Calculated properties

Bi1 O3 Tl1 [Pm3̄m] | DFT-LDA | volume: 15.2 Å³ per atom
Nb1 O3 Sr1 [P4/mbm] | DFT-LDA | volume: 12.6 Å³ per atom [experiment: Nb1 O3 Sr1 (Pnma): volume 13.07 Å³/atom (diffraction)]
ordered Si₀.₅Ge₀.₅ [Imm2], biaxial ε_∥ = -0.5%, (001) plane | DFT-LDA | volume: 21.6 Å³ per atom
Ag2 Cu1 In1 [P3m1], at p = 4 GPa | GGA-PBEsol | volume: 16.5 Å³ per atom
Ir1 Si2 [Fm3̄m], ε_[001] = -1.2%, uniaxial | r2SCAN meta-GGA | volume: 15.3 Å³ per atom
Sr4VMo2O12 [P-1] | PBE+U | volume: 12.9 Å³ per atom
FePtPdNi [Pmmm], -2.4% biaxial strain in the (010) plane | GGA-PBE | volume: 13.3 Å³ per atom
S1 Se1 W1 [R3m] | GFN1-xTB (tight binding) | volume: 17.5 Å³ per atom
β-Si3N4 [P63/m], started as P63 | SevenNet-l3i5 (machine-learned potential) | volume: 10.6 Å³ per atom [experiment: volume 10.40 Å³/atom (295 K, diffraction)]
cubic LaAlO3 [Pm-3m] | PET-OMat-S (machine-learned potential) | volume: 11.1 Å³ per atom [experiment: volume 11.11 Å³/atom (diffraction)]
cubic CdS [F4̄3m], biaxial ε_∥ = -0.75%, (111) plane | Stillinger-Weber (force field) | volume: 24.6 Å³ per atom [experiment: unstrained CdS (F-43m): volume 24.81 Å³/atom (diffraction)]
6H-ZnS [P63mc], started as P63mc | PET-MAD-S 1.6 (machine-learned potential) | volume: 19.6 Å³ per atom [experiment: ZnS (8-layer polytype, P63mc): volume 19.71 Å³/atom (diffraction)]
rutile TiO₂ [P4₂/mnm] | GGA-PBEsol | volume: 10.4 Å³ per atom [experiment: volume 10.39 Å³/atom (diffraction)]
Si4 Ta1 Ti3 [Pmmm] | GGA-PBEsol | volume: 14.5 Å³ per atom
Au1 In1 [Fm3̄m] | r2SCAN meta-GGA | volume: 23.0 Å³ per atom
MnFe2Pd4Ni5 [Pmm2], -1% biaxial strain in the (001) plane | PET-OMat-S (machine-learned potential) | volume: 12.7 Å³ per atom